We ran r2SCAN+rVV10 on the calcium gallium iodide CaGa2I6 (R3, rhombohedral) and found that its energy of formation is -0.97 eV per atom.
We ran r2SCAN+rVV10 on Zn3BeS4 (R3m) and found that its energy of formation is -1.00 eV per atom.
We ran DFT (r2SCAN) on Mg3AuGa3 intermetallic (C2/m, monoclinic) and found that its volume is 18.9 Å³ per atom.
When a (10-10) slab of thallium molybdenum selenide TlMo3Se3 (P63/m, hexagonal) is calculated with DFT (r2SCAN), the surface energy is 0.14 J/m².
When a (10-10) slab of calcium niobium oxide Ca5Nb4O15 (P-3m1, trigonal) is calculated with r2SCAN+rVV10 (remark: perhaps lowered by a distortion), the surface energy is 1.01 J/m².
When TaW intermetallic (Fd-3m, cubic) is calculated with BEEF-vdW, the volume is 17.1 Å³ per atom.
When the holmium tungsten oxide Ho6WO12 (R-3, rhombohedral) is calculated with DFT (r2SCAN), the volume is 13.2 Å³ per atom. Experimentally, it has a volume of 13.48 Å³/atom (diffraction).
We ran DFT-PBEsol on Sc5Ru3 intermetallic (P63/mcm, hexagonal) and found that its net moment is 0.00 μB per atom.